DFT results

Crystal	Symmetry	Case	Method	Remark	Result	expt.
SnAu$_5$	No. 155	+0.75% biaxial strain in the (0001) plane	DFT (r2SCAN)	-	density of states within about 0.2 eV of the Fermi energy 0.273 states/eV per atom	-
NiPtGeSi	No. 11	+2% uniaxial strain along [100]	MACE-MPA-0 (machine-learned potential)	-	energy relative to the unstrained structure 2.359 meV atom⁻¹; applied uniaxial stress (σ > 0 for tension) 2.537 GPa	-
Cs2MnNiI6	P-3m1	-2.4% uniaxial strain along [1-100]	DFT (PBE)	-	cell parameter a 8.153 angstrom; c-axis lattice parameter 6.894 angstrom; density ρ 4.696 g/cm³; average distance from each atom to its closest neighbor 3.053 angstrom; min. Mn–1NN distance 2.869 angstrom; d$_{max}$ from Mn to its first coordination shell 2.885 angstrom	-
Ni$_2$CoTeO$_6$	No. 146	+3% biaxial strain in the (0001) plane	DFT (PBE)	-	cell parameter a 5.319 angstrom; c-axis lattice parameter 13.56 angstrom; density ρ 5.995 g/cm³; average distance from each atom to its closest neighbor 2.033 angstrom; strain perpendicular to the (0001) plane -2.929 %	-
Nb$_2$ScYO$_8$	No. 1	-1% uniaxial strain along [010]	DFT (PBE)	-	computed min. direct gap 2.946 eV	-
CdPb$_3$Te$_4$	No. 139	-	DFT (LDA)	-	density of states within about 0.4 eV of the Fermi energy 0.229 states/eV per atom; total-energy difference E − E(ordered Imma) 2.462 meV atom⁻¹	-
SnHfS$_4$	No. 11	-	DFT (PBEsol)	-	lowest zone-center optical phonon frequency (negative if imaginary) 33.65 cm⁻¹	-
TiZrSr$_2$O$_6$	No. 38	started as Amm2	DFT (PBE)	-	computed min. direct gap 3.208 eV	-
AlBiO$_3$	No. 140	-	DFT (r2SCAN)	-	average electron effective mass 0.24 m_0	-
Na5LiS6	Amm2	-	DFT (PBE)	-	E$_{form}$ -0.85 eV/atom	-
Ni$_3$FeB$_2$	No. 42	+3% uniaxial strain along [010], other dimensions held	PET-OMat-S (machine-learned potential)	not the ground state	energy relative to the unstrained structure 9.010 meV atom⁻¹; applied uniaxial stress (σ > 0 for tension) 10.37 GPa	-
SnPbBa$_2$O$_6$	No. 123	+1% biaxial strain in the (001) plane, other dimensions held	DFT (LDA)	doubtful	density of states within about 0.2 eV of the Fermi energy 0.091 states/eV per atom	-
PbHgSe$_2$	No. 156	-	DFT (PBE)	-	lowest zone-center optical phonon frequency (negative if imaginary) 13.07 cm⁻¹	-
GeAsSe	-	2D form	HSE06@PBE	-	conduction band minimum below the vacuum level 3.63 eV	-
ZnCdO$_2$	No. 115	-1.2% biaxial strain in the (001) plane	hybrid DFT (HSE06)	-	computed min. direct gap 1.428 eV	-
nevskite (BiSe)	No. 164	+1.5% biaxial strain in the (0001) plane, other dimensions held	DFT (LDA)	-	energy relative to the unstrained structure 4.553 meV atom⁻¹; average in-plane stress (σ$_{xx}$ + σ$_{yy}$)/2 (tensile > 0) 1.729 GPa	-
SiGeO$_4$	No. 109	+2% uniaxial strain along [001], other dimensions held	revPBE	-	computed min. direct gap 2.514 eV	-
Y$_2$La$_4$O$_9$	No. 12	+2% biaxial strain in the (001) plane	DFT (PBE)	-	d$_{max}$ from La to its first coordination shell 2.766 angstrom; strain perpendicular to the (001) plane -2.728 %	-
SnAuSc	No. 216	on the lattice of LuAuSn	DFT (PBEsol)	-	incompressibility 70 GPa	-
Zr3C2	P63/mmc	on the lattice of Ta3C2	DFT (PBEsol)	-	density of states within about 0.2 eV of the Fermi energy 0.153 states/eV per atom	-
BiLi$_2$SbO$_4$	No. 51	-	DFT (PBE)	-	average volume per atom 13.7 Å³/atom	-
AlZr$_4$N$_3$	No. 194	-	DFT (PBEsol)	-	average volume per atom 13.9 Å³/atom	-
Zr$_2$SrBaO$_6$	No. 123	at 6 GPa	DFT (r2SCAN)	-	cell parameter a 5.844 angstrom; c-axis lattice parameter 4.130 angstrom; density ρ 5.926 g/cm³; average distance from each atom to its closest neighbor 2.235 angstrom; min. Ba–1NN distance 2.922 angstrom; d$_{max}$ from Ba to its first coordination shell 2.940 angstrom	-
HgCdBr$_2$I$_2$	No. 115	+3% biaxial strain in the (001) plane	PBE+D3(BJ)	-	strain perpendicular to the (001) plane -4.951 %	-
Sn$_3$TiS$_3$Se$_5$	No. 6	-	PBE+D3(BJ)	-	density ρ 5.277 g/cm³; average distance from each atom to its closest neighbor 2.588 angstrom; cell parameter a 6.494 angstrom; unit cell dimension b 3.709 angstrom; c-axis lattice parameter 11.69 angstrom; lattice parameter β (conventional cell) 90.54 deg	-
Se	No. 12	-	DFT (PBEsol)	-	mean Fermi velocity ⟨v$_F$⟩ 5.963 10⁵ m/s	-
NbTa$_2$HfO$_8$	No. 44	+1.6% biaxial strain in the (100) plane	DFT (r2SCAN)	-	density of states within about 0.4 eV of the Fermi energy 0.289 states/eV per atom; energy relative to the unstrained structure 9.576 meV atom⁻¹; average in-plane stress (σ$_{xx}$ + σ$_{yy}$)/2 (tensile > 0) 8.016 GPa	-
1T-HfSe$_2$	-	-0.75% biaxial strain in the (0001) plane	r2SCAN+rVV10	-	average volume per atom 24.9 Å³/atom	-
Pt$_2$LaSi	No. 166	-	PET-OMat-S (machine-learned potential)	-	E$_{form}$ -1.03 eV/atom	-
L10 NiFe	P4/mmm	-	CHGNet 0.3.0 (machine-learned potential)	-	average volume per atom 11.2 Å³/atom	volume = 11.49 Å³/atom (diffraction)
MoWO$_6$	No. 99	+1.6% uniaxial strain along [100]	MACE-MPA-0 (machine-learned potential)	-	average volume per atom 14.6 Å³/atom	-
Pt$_7$Ge$_2$Si$_2$	No. 156	-	DFT (r2SCAN)	doubtful: it includes the strain energy of another functional's geometry	E$_{form}$ -0.44 eV/atom	-